Calculated properties

PET-MAD-S 1.6 (machine-learned potential) run on Al3Ga3N5P [P3m1] finished: single-crystal elastic constant C44 = 84.59 GPa
MACE-MPA-0 (machine-learned potential) run on Fe3Rh [R-3m] finished: single-crystal elastic constant C44 = 67.09 GPa, VRH Poisson's ratio = 0.334, v_L (polycrystal) = 5.769 km s⁻¹, aggregate shear-wave velocity V_S = 2.883 km s⁻¹, θ_D from elastic constants = 410.7 K
GGA-PBE run on Hg2SSe [P3m1] (remark: doubtful) finished: single-crystal elastic constant C44 = 11.68 GPa, VRH Poisson's ratio = 0.365, v_L (polycrystal) = 2.949 km s⁻¹, aggregate shear-wave velocity V_S = 1.358 km s⁻¹, θ_D from elastic constants = 148.1 K
r²SCAN run on Al finished: single-crystal elastic constant C44 = 49.50 GPa; vs measured: C44 = 28.4 GPa (fcc, single crystal, 298 K)
SevenNet-0+D3(BJ) (machine-learned potential) run on BiCs4F12Ta [P-3m1] finished: single-crystal elastic constant C44 = 4.73 GPa
DFT-LDA run on GeO2 [P4_12_12] finished: single-crystal elastic constant C44 = 45.40 GPa
MACE-MPA-0 (machine-learned potential) run on Hg3SeTe2 [I-4m2] finished: single-crystal elastic constant C44 = 20.60 GPa, VRH Poisson's ratio = 0.333, v_L (polycrystal) = 2.751 km s⁻¹, aggregate shear-wave velocity V_S = 1.375 km s⁻¹, θ_D from elastic constants = 140.3 K
PET-OMat-S (machine-learned potential) run on BInN2 [P-4m2] finished: single-crystal elastic constant C44 = 110.7 GPa, VRH Poisson's ratio = 0.275, v_L (polycrystal) = 7.358 km s⁻¹, aggregate shear-wave velocity V_S = 4.097 km s⁻¹, θ_D from elastic constants = 626.3 K
DFT-LDA run on ThRh3 [Pm-3m] finished: single-crystal elastic constant C44 = 101.2 GPa, VRH Poisson's ratio = 0.308, v_L (polycrystal) = 4.932 km s⁻¹, aggregate shear-wave velocity V_S = 2.596 km s⁻¹, θ_D from elastic constants = 339.6 K
PET-OMAD-S (machine-learned potential) run on Al3Ga3O12W [R3] finished: single-crystal elastic constant C44 = 125.4 GPa, VRH Poisson's ratio = 0.300, v_L (polycrystal) = 7.516 km s⁻¹, aggregate shear-wave velocity V_S = 4.015 km s⁻¹, θ_D from elastic constants = 629.5 K
PET-MAD-S 1.6 (machine-learned potential) run on CGeInNb [R3m] (remark: doubtful: it relaxed to a cell whose proportions differ from the given one's by over 8%) finished: single-crystal elastic constant C44 = 1.25 GPa, VRH Poisson's ratio = 0.469
MACE-MPA-0+D3(BJ) (machine-learned potential) run on ordered Sn0.2Si0.8C [R3m] finished: single-crystal elastic constant C44 = 102.4 GPa
GFN1-xTB (tight binding) run on ordered Si0.5Ge0.5 [P-3m1], on the lattice of SiSn finished: single-crystal elastic constant C44 = 24.32 GPa, VRH Poisson's ratio = 0.233, v_L (polycrystal) = 5.097 km s⁻¹, aggregate shear-wave velocity V_S = 3.008 km s⁻¹, θ_D from elastic constants = 333.5 K
PET-OMat-S+D3(BJ) (machine-learned potential) run on ordered Ga0.5Al0.5P [R3m] finished: single-crystal elastic constant C44 = 43.26 GPa, VRH Poisson's ratio = 0.257, Vickers hardness (empirical model) = 7.422 GPa, v_L (polycrystal) = 6.794 km s⁻¹, aggregate shear-wave velocity V_S = 3.884 km s⁻¹, θ_D from elastic constants = 471.7 K
PET-OMAD-S (machine-learned potential) run on Ag2Li [P-3m1] finished: single-crystal elastic constant C44 = 23.18 GPa, VRH Poisson's ratio = 0.309, v_L (polycrystal) = 3.750 km s⁻¹, aggregate shear-wave velocity V_S = 1.970 km s⁻¹, θ_D from elastic constants = 260.2 K
PET-MAD-S 1.6 (machine-learned potential) run on Ba3Hf2Te7 [I4/mmm] finished: single-crystal elastic constant C44 = 9.61 GPa
PET-OMat-S (machine-learned potential) run on CrMnP2 [P-3m1] finished: single-crystal elastic constant C44 = 196.1 GPa, VRH Poisson's ratio = 0.262, v_L (polycrystal) = 6.899 km s⁻¹, aggregate shear-wave velocity V_S = 3.917 km s⁻¹, θ_D from elastic constants = 559.4 K
CHGNet 0.3.0+D3(BJ) (machine-learned potential) run on ordered MgS0.5Se0.5 [R3m] finished: single-crystal elastic constant C44 = 3.84 GPa, VRH Poisson's ratio = 0.446, v_L (polycrystal) = 4.279 km s⁻¹, aggregate shear-wave velocity V_S = 1.335 km s⁻¹, θ_D from elastic constants = 157.0 K
MACE-MPA-0 (machine-learned potential) run on GeKLaO4 [P4/nmm] finished: single-crystal elastic constant C44 = 46.12 GPa, VRH Poisson's ratio = 0.270, v_L (polycrystal) = 5.719 km s⁻¹, aggregate shear-wave velocity V_S = 3.211 km s⁻¹, θ_D from elastic constants = 439.0 K
AM05 run on Hg2ZnTe3 [P3m1] (remark: doubtful: the k-mesh, or the interpolation on it, may be too coarse) finished: single-crystal elastic constant C44 = 13.18 GPa, VRH Poisson's ratio = 0.345, v_L (polycrystal) = 2.889 km s⁻¹, aggregate shear-wave velocity V_S = 1.405 km s⁻¹, θ_D from elastic constants = 145.3 K
PET-OMat-S (machine-learned potential) run on CoGa2 [P4/mmm] finished: single-crystal elastic constant C44 = 48.93 GPa, VRH Poisson's ratio = 0.296, v_L (polycrystal) = 4.930 km s⁻¹, aggregate shear-wave velocity V_S = 2.652 km s⁻¹, θ_D from elastic constants = 360.3 K
r2SCAN+D3(BJ) run on wurtzite CdS [P6_3mc] finished: single-crystal elastic constant C44 = 14.25 GPa, VRH Poisson's ratio = 0.381, v_L (polycrystal) = 4.212 km s⁻¹, aggregate shear-wave velocity V_S = 1.845 km s⁻¹, θ_D from elastic constants = 212.1 K; vs measured: C44 = 14.8 GPa (wurtzite), Poisson's ratio = 0.364 (isotropic average of measured elastic constants), longitudinal speed of sound = 4.5 km/s (300 K), transverse speed of sound = 1800 m/s (hexagonal, class 6mm, piezoelectrically stiffened shear mode v4D), Debye temperature = 219 K
PET-OMat-S (machine-learned potential) run on Co3FeNi2 [P3m1] finished: single-crystal elastic constant C44 = 69.34 GPa, VRH Poisson's ratio = 0.260, v_L (polycrystal) = 5.350 km s⁻¹, aggregate shear-wave velocity V_S = 3.048 km s⁻¹, θ_D from elastic constants = 455.6 K
CHGNet 0.3.0 (machine-learned potential) run on hexagonal Na3P finished: single-crystal elastic constant C44 = 6.00 GPa, VRH Poisson's ratio = 0.361, v_L (polycrystal) = 4.787 km s⁻¹, aggregate shear-wave velocity V_S = 2.233 km s⁻¹, θ_D from elastic constants = 261.0 K
PET-MAD-S 1.6 (machine-learned potential) run on C3Hf2Ta [P-3m1] finished: single-crystal elastic constant C44 = 193.7 GPa, VRH Poisson's ratio = 0.217, v_L (polycrystal) = 5.829 km s⁻¹, aggregate shear-wave velocity V_S = 3.502 km s⁻¹, θ_D from elastic constants = 504.1 K
GGA-PBE run on Ir finished: single-crystal elastic constant C44 = 254.2 GPa, VRH Poisson's ratio = 0.240, v_L (polycrystal) = 5.407 km s⁻¹, aggregate shear-wave velocity V_S = 3.160 km s⁻¹, θ_D from elastic constants = 427.6 K; vs measured: C44 = 256 GPa (single crystal, 300 K), Poisson's ratio = 0.26 (fcc, 298 K, annealed), longitudinal speed of sound = 5.444 km/s (298 K, quasi-isotropic), transverse speed of sound = 3050 m/s (fcc), Debye temperature = 420 K (low-temperature value)
EAM (force field) run on NiPd [P-6m2] finished: single-crystal elastic constant C44 = 34.74 GPa, VRH Poisson's ratio = 0.363, v_L (polycrystal) = 4.541 km s⁻¹, aggregate shear-wave velocity V_S = 2.103 km s⁻¹, θ_D from elastic constants = 298.0 K
MACE-MPA-0+D3(BJ) (machine-learned potential) run on In4SSe2Te [P3m1] finished: single-crystal elastic constant C44 = 7.37 GPa, VRH Poisson's ratio = 0.292
GGA-PBE run on Lu2CdS4 [Fd-3m] finished: single-crystal elastic constant C44 = 31.85 GPa, VRH Poisson's ratio = 0.334, v_L (polycrystal) = 4.167 km s⁻¹, aggregate shear-wave velocity V_S = 2.079 km s⁻¹, θ_D from elastic constants = 239.1 K
MACE-MPA-0 (machine-learned potential) run on CuPdSn2 [P3m1] finished: single-crystal elastic constant C44 = 37.04 GPa, VRH Poisson's ratio = 0.371, v_L (polycrystal) = 3.647 km s⁻¹, aggregate shear-wave velocity V_S = 1.652 km s⁻¹, θ_D from elastic constants = 204.0 K
MACE-MPA-0 (machine-learned potential) run on La2CuSi [P4/mmm] finished: single-crystal elastic constant C44 = 19.52 GPa, VRH Poisson's ratio = 0.426
SevenNet-0 (machine-learned potential) run on F2O2SmY [R3m] finished: single-crystal elastic constant C44 = 64.41 GPa, VRH Poisson's ratio = 0.298, v_L (polycrystal) = 5.630 km s⁻¹, aggregate shear-wave velocity V_S = 3.021 km s⁻¹, θ_D from elastic constants = 416.4 K